Computed values

SrAgPO₄ [Cmcm, No. 63] / PBEsol / mean electron mass: 0.42 m_e
ordered Ge₁.₅Si₁.₅N₄ [Pm, No. 6], -2% uniaxial deformation along [001] / PBE0@PBE / computed smallest direct gap: 5.742 eV
Au₂PdSn₃ [R-3c, No. 167] / PBEsol / energy of formation: -0.33 eV/atom
cubic Y2O3 [Ia-3] / MACE-MPA-0 (machine-learned potential) / bulk modulus: 137 GPa; vs experiment: bulk modulus = 147 GPa (C-type cubic bixbyite, powder, high-pressure XRD)